According to WC, cubic LaAlO3 (Pm-3m) (+3% uniaxial strain along [110], other dimensions held) has a hole effective mass mh* harmonically averaged over directions of 0.938 m₀.
At the TPSS level, Al1 Cd1 Co1 Ru1 (No. 99) shows a density of states within about 0.2 eV of the Fermi energy of 0.965 states/eV per atom, a ⟨vF⟩ of 2.980 10⁵ m/s, a spin polarization near the Fermi level of -49.56 % and a maximum site-projected spin moment of 0.937 Bohr magnetons.
According to PBE+D3(BJ), ordered Zn0.5Hg0.5I2 (No. 115) (-1.2% biaxial strain in the (001) plane) has an E_strain of 0.930 meV per atom and a direction-averaged in-plane stress σip (positive for tension) of -0.337 GPa.
At the DFT (PBEsol) level, fcc columbium shows an average volume per atom of 18 Å3/atom. In the lab, Nb (Im-3m) shows a volume of 18.07 Å³/atom (diffraction).
At the mBJ level, calcite-type scandium orthoborate (+3.6% biaxial strain in the (0001) plane, other dimensions held) shows a computed lowest direct band-gap energy E_dir of 4.972 eV.
At the DFT (PBE) level, As1 Mn1 Ni1 (No. 25) shows a net magnetization of 0.7 Bohr magnetons per atom.
At the GW (G₀W₀@PBE) level, Bi1 Cs1 F4 (No. 166) shows a computed bandgap of 7.1 eV.
According to vdW-DF, C2 Si2 Sn1 Ti1 (No. 156) (at 8 GPa) has a net magnetization of 0.0 Bohr magnetons per atom.
At the DFT (PBE) level, B2 rubidium chloride (+3% biaxial strain in the (111) plane) shows an average volume per atom of 33 Å3/atom. Experimentally, unstrained RbCl (Fm-3m) has a volume of 35.63 Å³/atom (diffraction).
At the DFT (PBE) level, caesium dihydrogen arsenate (CsH2AsO4) (No. 11) (+1% uniaxial strain along [100]) shows a unit cell dimension a of 5.243 angstrom, a cell length b of 6.636 angstrom, a c-axis length of 8.153 angstrom, a ρ of 3.360 g/cm^3, a mean nearest-neighbour distance of 1.518 angstrom and a minimum distance from Cs to its nearest neighbors of 3.194 angstrom. Measurements on unstrained CsH2AsO4 (I-42d) find a density of 3.53 g/cm³ (single crystal).
At the MS2 level, C1 Si3 (No. 11) (remark: doubtful: it includes the strain energy of another functional's geometry) shows a formation energy from the elements of 0.7 eV per atom.
According to DFT (PBE), ordered Sc0.8In0.2N (No. 12) (+1.6% biaxial strain in the (001) plane) has a computed lowest direct band-gap energy E_dir of 1.313 eV.
At the MACE-MPA-0 (machine-learned potential) level, Ge2 Ni1 Pd1 (No. 99) (remark: without LO-TO splitting) shows a top zone-centre optical mode of 212 cm⁻¹.
According to MACE-MPA-0+D3(BJ) (machine-learned potential), Ge5SiN8 (I-4) (+3% biaxial strain in the (001) plane, other dimensions held) has an E_strain of 25.89 meV per atom and a direction-averaged in-plane stress σip (positive for tension) of 11.62 GPa.
At the DFT (PBEsol) level, Al1 Mg2 O6 Ta1 (No. 225) (remark: doubtful) shows a hole effective mass mh* harmonically averaged over directions of 1.401 m₀.
At the PBE+SOC level, Cl1 Ga2 P1 (No. 187) shows a computed bandgap of 1.0 eV.
At the DFT (PBEsol) level, Ag1 Cr2 K3 O8 (No. 164) shows a formation energy from the elements of -1.8 eV per atom.
At the DFT-LDA level, alpha-germanium shows a unit cell dimension a of 5.626 angstrom, a ρ of 5.418 g/cm^3 and a mean nearest-neighbour distance of 2.436 angstrom. Experimentally, it has a = 5.62 Å (diamond structure) and a density of 5.32 g/cm³ (diamond, 298 K).
According to PET-OMat-S (machine-learned potential), Al2 As1 Ga1 N2 (No. 156) has a bulk modulus K of 114 GPa.
According to CHGNet 0.3.0 (machine-learned potential), copper monoxide (CuO) (No. 131) has an average volume per atom of 11 Å3/atom. In the lab, CuO (C2/c) shows a volume of 10.13 Å³/atom (diffraction).
According to GW (G₀W₀@PBE), caesium iodide (CsI) (No. 225) has a computed lowest direct band-gap energy E_dir of 5.950 eV. In the lab, CsI (Pm-3m) shows a band gap of 6.2 eV.
At the DFT (r2SCAN) level, ordered PbS0.25Se0.75 (No. 187) shows a ρ of 6.485 g/cm^3, a mean nearest-neighbour distance of 2.964 angstrom, a unit cell dimension a of 5.134 angstrom, a c-axis length of 12.32 angstrom and a mean distance d_avg of the 4 nearest atoms from the Pb site of 2.984 angstrom.
According to DFT (PBEsol), Al2 C4 W3 Zr3 (No. 156) has a formation energy from the elements of -0.5 eV per atom.
At the PBE+D3(BJ) level, Nb1 Pt1 Se2 Te2 (No. 156) shows a ρ of 8.514 g/cm^3, a mean nearest-neighbour distance of 2.635 angstrom, a unit cell dimension a of 3.596 angstrom, a c-axis length of 12.21 angstrom and a mean distance d_avg of the 6 nearest atoms from the Pt site of 2.619 angstrom.
At the rigid-ion Morse (force field) level, zinc-blende ZnO (-1.5% biaxial strain in the (111) plane) shows an average volume per atom of 11 Å3/atom. Measurements on unstrained ZnO (P63mc) find a volume of 11.80 Å³/atom (diffraction).
According to DFT (PBEsol), ordered InAs0.5Sb0.5 (No. 160) has a unit cell dimension a of 4.464 angstrom, a c-axis length of 43.67 angstrom, a ρ of 5.636 g/cm^3 and a mean nearest-neighbour distance of 2.698 angstrom.
At the DFT (r2SCAN) level, Mo2 W1 (No. 164) (+1.2% biaxial strain in the (0001) plane) shows an average volume per atom of 16 Å3/atom.
According to SevenNet-l3i5+D3(BJ) (machine-learned potential), La2In2N3F3 (Pm) has an average volume per atom of 16 Å3/atom.
According to SevenNet-l3i5 (machine-learned potential), O6 Sn1 Sr2 Ti1 (No. 123) has a formation energy from the elements of -2.7 eV per atom.
According to MS2, gallium orthoniobate (GaNbO4) (No. 65) (+1% biaxial strain in the (001) plane) has a computed lowest direct band-gap energy E_dir of 1.840 eV.
At the optB88-vdW level, germanium(II) sulfide (GeS) (No. 160) shows an average volume per atom of 22 Å3/atom. Experimentally, GeS (Pnma) has a volume of 20.48 Å³/atom (diffraction).
At the HSE06@PBE level, Cd1 Ge1 Na2 O4 (No. 119) (at 3 GPa) shows a computed bandgap of 2.5 eV.